DFT results

With PBEsol+D3(BJ), we obtain for Al2NP (P3m1, no. 156) (+2% biaxial strain in (0001), no Poisson relaxation) (remark: without LO-TO splitting) a highest Γ-point phonon frequency of 632 cm⁻¹.

Calculations on wurtzite GaSb (P63mc) (+0.5% biaxial strain in the (0001) plane) with GGA-PBEsol (remark: without LO-TO splitting) yield a highest Γ-point phonon frequency of 218 cm⁻¹. In experiments on unstrained GaSb (zinc blende, F-43m), the highest zone-centre phonon is 225.6 cm⁻¹ (Raman scattering).

Calculations on TaNbP2 (Imm2, no. 44) (biaxial ε∥ = +3%, (001) plane) with rev-vdW-DF2 (remark: without LO-TO splitting) yield a highest Γ-point phonon frequency of 387 cm⁻¹.

With DFT-LDA, we obtain for CsCl-type CuZr (biaxial ε∥ = +3%, (111) plane) (remark: without LO-TO splitting) a highest Γ-point phonon frequency of 184 cm⁻¹.

With MACE-MPA-0 (machine-learned potential), we obtain for ScAs (Fm-3m, no. 225) (lattice fixed to that of HoAs) (remark: without LO-TO splitting) a highest Γ-point phonon frequency of 132 cm⁻¹.

With GGA-PBEsol, we obtain for SiGeO4 (I41md, no. 109) (+2% axial strain along [001] at fixed cross-section) (remark: without LO-TO splitting) a highest Γ-point phonon frequency of 856 cm⁻¹.

With PET-OMat-S (machine-learned potential), we obtain for delta′-NbN (remark: without LO-TO splitting) a highest Γ-point phonon frequency of 512 cm⁻¹.

Calculations on YAlO3 (R32, no. 155) (uniaxial strain ε = -1.2% along [1-100]) with MACE-MPA-0 (machine-learned potential) (remark: without LO-TO splitting) yield a highest Γ-point phonon frequency of 680 cm⁻¹.

With DFT-LDA, we obtain for Sb3As (R-3m, no. 166) (biaxial ε∥ = +1.5%, (0001) plane) (remark: without LO-TO splitting) a highest Γ-point phonon frequency of 170 cm⁻¹.

Calculations on PbGe7 (Pmm2) with PET-MAD-S 1.6 (machine-learned potential) (remark: without LO-TO splitting) yield a highest Γ-point phonon frequency of 278 cm⁻¹.

Calculations on B1 PbS (P = 1.5 GPa) with DFT-LDA (remark: without LO-TO splitting) yield a highest Γ-point phonon frequency of 76 cm⁻¹. Experimentally, PbS (Fm-3m) at ambient pressure has a highest zone-centre phonon of 65.04 cm⁻¹ (300 K, zone-centre TO phonon).

Calculations on half-Heusler TiNiSi with SevenNet-0+D3(BJ) (machine-learned potential) (remark: without LO-TO splitting) yield a highest Γ-point phonon frequency of 323 cm⁻¹.

With GGA-PBEsol, we obtain for fluorite CdF2 (remark: without LO-TO splitting) a highest Γ-point phonon frequency of 303 cm⁻¹. When CdF2 (Fm-3m) is measured, the highest zone-centre phonon is 315 cm⁻¹ (300 K, Raman scattering).

Calculations on Ge7Si (P3m1, no. 156) (biaxial ε∥ = +3%, (0001) plane) with PET-MAD-S 1.6 (machine-learned potential) (remark: without LO-TO splitting) yield a highest Γ-point phonon frequency of 381 cm⁻¹.

Calculations on anatase-type SnO2 (lattice fixed to that of ZrO2) with MACE-MPA-0 (machine-learned potential) (remark: without LO-TO splitting) yield a highest Γ-point phonon frequency of 562 cm⁻¹. Experimentally, unstrained SnO2 (rutile, P42/mnm) has a highest zone-centre phonon of 777 cm⁻¹ (single crystal, B2g mode).

With GGA-PBEsol, we obtain for TaTiC2 (P4/mmm, no. 123) (remark: without LO-TO splitting) a highest Γ-point phonon frequency of 640 cm⁻¹.